formula, symmetry, case, method, result, expt.
BaIrO6Rh, #149, "uniaxial ε_[0001] = +1%, ε⊥ = 0", PBEsol, lowest optical phonon at the zone centre (negative if imaginary) 81.23 cm⁻¹, -
BeCaHP, #156, -, PET-OMAD-S (machine-learned potential), lowest optical phonon at the zone centre (negative if imaginary) 220.1 cm⁻¹, -
CuAu-ordered CuInS2, P-4m2, -, LDA, lowest optical phonon at the zone centre (negative if imaginary) 65.33 cm⁻¹, -
Cu2InMg3, #123, "+1.5% biaxial strain parallel to (001), zero out-of-plane strain", PBEsol, lowest optical phonon at the zone centre (negative if imaginary) 54.96 cm⁻¹, -
MoNiTi2, #123, -, PBEsol, lowest optical phonon at the zone centre (negative if imaginary) 115.8 cm⁻¹, -
Mg2SeTe, #123, -, PET-OMat-S (machine-learned potential), lowest optical phonon at the zone centre (negative if imaginary) 30.46 cm⁻¹, -
PbS, P21/m, -, PET-OMAD-S (machine-learned potential), lowest optical phonon at the zone centre (negative if imaginary) 31.33 cm⁻¹, -
Bi3Sc6Se2Te, #12, -, SevenNet-0 (machine-learned potential), lowest optical phonon at the zone centre (negative if imaginary) 20.21 cm⁻¹, -
Fe3PdB2, Fmm2, -, SevenNet-l3i5 (machine-learned potential), lowest optical phonon at the zone centre (negative if imaginary) -236.9 cm⁻¹, -
La4O9Sr3, #155, in the unit cell of Ba3La4O9, PBEsol, lowest optical phonon at the zone centre (negative if imaginary) -49.73 cm⁻¹; mean electronic relative permittivity 4.113; long-wavelength refractive index (mean over directions) 2.028; birefringence (extraordinary less ordinary index) -0.010, -
In6GaSb2As5, R3m, -, PET-OMAD-S (machine-learned potential), lowest optical phonon at the zone centre (negative if imaginary) 22.85 cm⁻¹; mean lattice thermal conductivity at 300 K 8.663 W/(m K); lattice thermal conductivity across the c axis at 300 K 9.255 W/(m K); lattice thermal conductivity along the c axis at 300 K 7.481 W/(m K); mean lattice thermal conductivity at 300 K with a single isotope of each element 8.690 W/(m K), -
Au2KNaS2, #38, -, HSE06, lowest optical phonon at the zone centre (negative if imaginary) 35.08 cm⁻¹, -
AsNbP2Ta2, #38, under uniaxial strain of -1% in the [001] direction, r2SCAN, lowest optical phonon at the zone centre (negative if imaginary) 134.7 cm⁻¹, -
ZrOHI, R-3m, at 2 GPa, rVV10, lowest optical phonon at the zone centre (negative if imaginary) 57.06 cm⁻¹, -
3R-tantalum(IV) sulfide, -, "uniaxial ε_[0001] = -3%, ε⊥ = 0", optB88-vdW, lowest optical phonon at the zone centre (negative if imaginary) 226.2 cm⁻¹, -
F2Lu2OSe, #166, in the unit cell of La2OSeF2, SevenNet-l3i5 (machine-learned potential), lowest optical phonon at the zone centre (negative if imaginary) -87.54 cm⁻¹, -
PtRh2Cd, Cmmm, -, vdW-DF2, lowest optical phonon at the zone centre (negative if imaginary) 33.01 cm⁻¹, -
Bi4GeTe7, #164, under biaxial strain of -3% in the (0001) plane, LDA, lowest optical phonon at the zone centre (negative if imaginary) 18.52 cm⁻¹, -
Al3InZn, #8, -, HSE06, lowest optical phonon at the zone centre (negative if imaginary) 67.39 cm⁻¹, -
α-lithium iodate, -, under biaxial strain of +1.6% in the (0001) plane, r2SCAN, lowest optical phonon at the zone centre (negative if imaginary) 82.82 cm⁻¹; mean lattice thermal conductivity at 300 K 1.692 W/(m K); lattice thermal conductivity across the c axis at 300 K 1.633 W/(m K); lattice thermal conductivity along the c axis at 300 K 1.811 W/(m K); mean lattice thermal conductivity at 300 K with a single isotope of each element 1.695 W/(m K), "unstrained LiIO3 (P63): thermal conductivity 1.27 W/(m K) (in the basal plane, 300 K), thermal conductivity 0.65 W/(m K) (along c, 298 K)"
InGa2N2As, Imm2, -, HSE06, lowest optical phonon at the zone centre (negative if imaginary) 71.97 cm⁻¹, -
Cd2S3Se3Zn4, #156, "+1% biaxial strain parallel to (10-10), zero out-of-plane strain", r2SCAN, lowest optical phonon at the zone centre (negative if imaginary) 28.31 cm⁻¹, -
gamma-tellurium dioxide, -, shear strain of +4.5% between the [010] and [001] directions, PBEsol, lowest optical phonon at the zone centre (negative if imaginary) 56.19 cm⁻¹; mean electronic relative permittivity 5.447; long-wavelength refractive index (mean over directions) 2.334, "unstrained TeO2 (alpha, tetragonal paratellurite, P41212): electronic permittivity 5.38 (single crystal, along c, 300 K, FT-IR reflectance); unstrained TeO2 (phase not stated): refractive index 2.26 (at 633 nm, circularly polarised light)"
CsCl-type InRh, #221, under biaxial strain of -1.6% in the (110) plane, r2SCAN, lowest optical phonon at the zone centre (negative if imaginary) 166.9 cm⁻¹, -